PBEsol run on cubic ordered GaSb0.25P0.75 [P-43m, #215] finished: polycrystalline shear modulus in the Voigt-Reuss-Hill approximation = 45.29 GPa, E_VRH = 113.0 GPa, C11 = 117.4 GPa, C12 = 53.00 GPa, C44 = 56.93 GPa
PBEsol run on Sn2NF4Cl [Pmmm] finished: volume per atom = 20.2 Å³/atom
MS2 run on TaS2, two-dimensional (2D) nanosheet, in-plane ε_xx = ε_yy = -1.5% finished: work function φ = 6.01 eV
LDA run on trigonal ordered In0.5Ga0.5Sb [P3m1, #156] finished: volume per atom = 30.8 Å³/atom
PBEsol run on cubic NiSiAs [F-43m, #216] finished: lattice constant a = 5.631 Å, density = 6.015 g/cc, mean nearest-neighbour (NN) spacing = 2.438 Å
PET-OMat-S (machine-learned potential) run on rhombohedral ordered Si0.5Sn0.5 [R-3m, #166] finished: volume per atom = 27.6 Å³/atom
revPBE run on tetragonal LiLaSn2O6 [I-42m, #121] (remark: doubtful: it includes the strain energy of another functional's geometry) finished: ΔE_f = -1.90 eV/atom
PBEsol run on GeSi7 [P-43m] (remark: without LO-TO splitting) finished: maximum zone-center phonon frequency (no LO-TO splitting) = 506 cm⁻¹
r2SCAN run on 1:2 ordered perovskite Ba3MgNb2O9, [0001] axis strained uniaxially by -1.2% finished: lattice constant a = 5.797 Å, c = 7.010 Å, density = 6.235 g/cc, mean nearest-neighbour (NN) spacing = 2.159 Å, shortest center-to-vertex distance in the Nb coordination polyhedron = 1.923 Å, longest Nb bond length in the first coordination shell = 2.094 Å [observed: unstrained Ba3MgNb2O9 (hexagonal perovskite, P-3m1): a = 5.776, c = 7.089 Å (ceramic, 298 K); unstrained Ba3MgNb2O9 (perovskite, P-3m1): density = 6.211 g/cm³ (theoretical density from lattice constants)]
vdW-DF-cx run on orthorhombic ordered NiSi0.25Ge0.75 [Pmn21, #31], [001] axis strained uniaxially by +3% finished: near-Fermi-level density of states (DOS, window half-width ≈ 0.4 eV) = 0.308 states/eV per atom
r2SCAN run on CdZn2Se3 [P3m1], +0.5% uniaxial strain along [11-20] finished: directionally averaged hole effective mass (harmonic mean) = 0.366 m₀, E_strain = 0.115 meV per atom, uniaxial stress (tension positive) = 0.305 GPa
LDA run on tetragonal ordered KTa0.5Nb0.5O3 [P4/mmm, #123] (remark: doubtful: it includes the strain energy of another functional's geometry) finished: ΔE_f = -3.08 eV/atom
PBEsol run on orthorhombic ordered Hf0.2Zr0.8N [Immm, #71], at p = 4 GPa finished: near-Fermi-level density of states (DOS, window half-width ≈ 0.2 eV) = 0.308 states/eV per atom
PBE run on rhombohedral SnLa2TiO6 [R-3, #148] finished: minimum optical phonon frequency ω_min at the Γ point (imaginary modes negative) = -89.17 cm⁻¹
PBE run on hexagonal Mo2CoNiP2 [P-62m, #189], under biaxial strain of -0.5% in the (0001) plane finished: computed band gap = 0.00 eV
PBEsol run on ZrMn6Sn6 [P6/mmm] (remark: doubtful: the average over energy may be far from the value at the Fermi level itself, and can even change the other way) finished: near-Fermi-level density of states (DOS, window half-width ≈ 0.4 eV) = 0.558 states/eV per atom, spin polarisation in the vicinity of the Fermi level = 1.22 %
PBEsol run on tetragonal ZrNbCN [P4/mmm, #123] finished: lattice constant a = 3.206 Å, c = 4.478 Å, density = 7.584 g/cc, mean nearest-neighbour (NN) spacing = 2.239 Å, shortest center-to-vertex distance in the Nb coordination polyhedron = 2.239 Å, longest Nb bond length in the first coordination shell = 2.267 Å
PBE0@PBE run on trigonal GeBrI [P3m1, #156] finished: computed minimum vertical band gap = 3.519 eV
PBE run on trigonal Al2NP [P3m1, #156], under biaxial strain of -3% in the (0001) plane finished: E_strain = 19.54 meV per atom, mean in-plane stress σ_∥ (positive = tensile) = -7.272 GPa
PBE run on hexagonal WO3 [P6/mmm, #191] finished: bulk modulus B = 177 GPa [observed: WO3 (P21/c): bulk modulus = 27 GPa]
PBE+D3 run on orthorhombic In2GaP2As [Imm2, #44], under biaxial strain of +0.75% in the (001) plane finished: volume per atom = 25.4 Å³/atom
PBE+D3(BJ) run on trigonal ordered MoS0.75Se1.25 [P3m1, #156], under biaxial strain of -0.8% in the (0001) plane finished: computed band gap = 0.48 eV
PBEsol run on rhombohedral ordered AlP0.5As0.5 [R3m, #160] finished: C13 = 42.19 GPa, C33 = 153.4 GPa, C44 = 37.39 GPa
LAK run on orthorhombic VNCl [Cmmm, #65], at p = 6 GPa finished: near-Fermi-level density of states (DOS, window half-width ≈ 0.2 eV) = 0.190 states/eV per atom, spin polarisation in the vicinity of the Fermi level = 44.92 %, largest local magnetic moment (spin contribution) = 1.221 μ_B
r2SCAN run on hexagonal MoB2 [P63/mmc, #194] finished: lattice constant a = 3.015 Å, c = 13.94 Å, density = 7.117 g/cc, mean nearest-neighbour (NN) spacing = 1.936 Å [observed: MoB2 (hexagonal, P6/mmm): density = 7.99 g/cm³ (theoretical density)]
PBE+D3(BJ) run on ZrTiN2Cl2 [Pmm2] finished: volume per atom = 18.0 Å³/atom
vdW-DF-cx run on monoclinic ordered W0.75Mo0.25Te2 [Pm, #6] finished: near-Fermi-level density of states (DOS, window half-width ≈ 0.4 eV) = 0.296 states/eV per atom
PBEsol run on cubic Ti3Cu [Pm-3n, #223] finished: volume per atom = 15.0 Å³/atom [observed: Ti3Cu (P4/mmm): volume = 15.53 Å³/atom (diffraction)]
PBE run on CuAu-ordered Ga2PAs [P-4m2], +0.5% uniaxial strain along [001] finished: E_strain = 0.127 meV per atom, uniaxial stress (tension positive) = 0.413 GPa
GFN1-xTB (tight binding) run on cubic ordered Sn0.25Si0.75C [P-43m, #215], uniaxial ε_[111] = +1.6%, ε_⊥ = 0 finished: E_strain = 3.573 meV per atom, uniaxial stress (tension positive) = 6.039 GPa
PW91 run on orthorhombic ordered W0.5Mo0.5 [Cmmm, #65], under biaxial strain of -2% in the (010) plane finished: near-Fermi-level density of states (DOS, window half-width ≈ 0.2 eV) = 0.539 states/eV per atom, mean Fermi velocity ⟨v_F⟩ = 7.543 10⁵ m/s
MACE-MPA-0 (machine-learned potential) run on trigonal YLiOS [P3m1, #156] finished: polycrystalline shear modulus in the Voigt-Reuss-Hill approximation = 26.23 GPa, E_VRH = 70.71 GPa, C11 = 124.3 GPa, C12 = 79.42 GPa, C13 = 24.17 GPa, C33 = 192.2 GPa